First-principles data

Compound; Space group; System; Method; Remark; Result; experiment
NbOBrI2; No. 12; point defect V(Br)⁰, simulation box of 30 atoms; r2SCAN+rVV10; doubtful: differences from other cells or methods may come from unequal k-meshes, smearings or other settings; maximum site-projected spin moment 0.382 μB; -
CrWN2; R3m; (11-20) surface, 8.5 Å film; DFT-HSE06; not the ground state; maximum site-projected spin moment 3.337 μB; -
SrMnBi2; C2; -; HISS; -; maximum site-projected spin moment 4.510 μB; SrMnBi2 (I4/mmm): ordered moment = 3.75 μB (single crystal, for Mn, 10 K, single-crystal neutron diffraction)
AgCuAsO4; No. 82; -; PBEsol+SOC; doubtful: the moment doesn't fit the electron count, so bands are partly filled on this k-mesh; "maximum site-projected spin moment 0.526 μB; maximum absolute local orbital moment 0.110 μB"; -
Zr3CrSe6; R-3; -; DFT-HSE06; -; maximum site-projected spin moment 3.894 μB; -
SrCuMnTe3; No. 11; (010) surface, 4.1 Å thick film; DFT-HSE06; -; maximum site-projected spin moment 4.447 μB; -
FeTeO3F; No. 14; -; DFT-HSE06; not the ground state; maximum site-projected spin moment 4.174 μB; -
Mn2AlSi; No. 139; (100) surface, 3.7 Å thick film; HISS; -; maximum site-projected spin moment 4.094 μB; -
CuCoCl3I; No. 1; -; HSE12; -; maximum site-projected spin moment 2.625 μB; -
Sc3RhCo2; P4/mmm; (101) surface, 8.9 Å film; DFT-PBEsol; -; maximum site-projected spin moment 0.679 μB; -
CoPt7; No. 225; point defect Mn(Co), 1 out of 4; DFT-r2SCAN; -; maximum site-projected spin moment 4.266 μB; -
CsCo3O6; C2/m; (010) surface, 8.4 Å film; DFT-r2SCAN; -; maximum site-projected spin moment 2.055 μB; -
Cs2RuF2Br4; I4/mmm; -; mBEEF; -; maximum site-projected spin moment 1.646 μB; -
La2CoNiO6; No. 148; -; HSE12s; -; maximum site-projected spin moment 1.689 μB; -
Ca2MnV2O8; No. 12; -; r2SCAN+rVV10; -; maximum site-projected spin moment 2.630 μB; -
SmCuO2; R-3m; (11-20) surface, 3.6 Å film; PBEsol+SOC; -; "maximum site-projected spin moment 5.042 μB; maximum absolute local orbital moment 1.959 μB"; -
Mn2HfZr2S8; No. 12; -; DFT-HSE06; -; "maximum site-projected spin moment 4.497 μB; mixing enthalpy with respect to C2/m Mn2Zr3S8 and C2/m Mn2Hf3S8 -1.984 meV/atom"; -
CoSeBr; No. 59; 2D form, layer number N = 1; DFT-HSE06; -; maximum site-projected spin moment 0.008 μB; -
Eu2H3Br; No. 164; (11-20) surface, 5.9 Å thick film; DFT-PBEsol; -; maximum site-projected spin moment 6.655 μB; -
CsNaC2; No. 57; point defect V(C)⁰ (5-fold site), simulation box of 32 atoms; DFT-HSE06; doubtful: differences from other cells or methods may come from unequal k-meshes, smearings or other settings; maximum site-projected spin moment 1.423 μB; -
CuBC4N4; No. 215; point defect In(Cu), 1 out of 4; DFT-PBEsol; doubtful: the result may have an error that comes from the set-up or the analysis; maximum site-projected spin moment 0.070 μB; -
Mn2Cl2BrI; No. 8; -; SOGGA; -; maximum site-projected spin moment 4.415 μB; -
Cs2RuF2IBr3; Fmm2; -; DFT-HSE06; -; maximum site-projected spin moment 1.716 μB; -
Zr2O; -; film with its surfaces parallel to the (010) planes, ca. 8 Å thick, outermost zirconium exchanged for titanium; HISS; -; maximum site-projected spin moment 1.160 μB; -
CaV2O5; Cmcm; -; DFT-r2SCAN; -; maximum site-projected spin moment 0.777 μB; -
CoI2O6; P21; (100) surface, 10.8 Å film; DFT-HSE06; -; maximum site-projected spin moment 2.709 μB; -
gamma-Ge3N4; -; point defect Rh(Ge) (4-fold site), 1 out of 12; DFT-HSE06; -; maximum site-projected spin moment 0.678 μB; -
V2Pt3S3Se7; Cm; sheet, 2 layers; DFT-PBEsol; -; maximum site-projected spin moment 1.088 μB; -
FeAsO4; No. 2; -; optB88-vdW+U; -; maximum site-projected spin moment 4.237 μB; FeAsO4 (P21/c): ordered moment = 4.01 μB (for Fe, 4.2 K, time-of-flight neutron powder diffraction)
VAu6Cu; No. 47; -; DFT-r2SCAN; -; maximum site-projected spin moment 2.795 μB; -
monoclinic InVO4; No. 12; point defect Ir(V) (site 1 of 2), 1 out of 4; HISS; doubtful: the result may have an error that comes from the set-up or the analysis; maximum site-projected spin moment 0.873 μB; -
NaMg15C24; No. 8; -; optB86b-vdW; doubtful: the moment doesn't fit the electron count, so bands are partly filled on this k-mesh; maximum site-projected spin moment 0.052 μB; -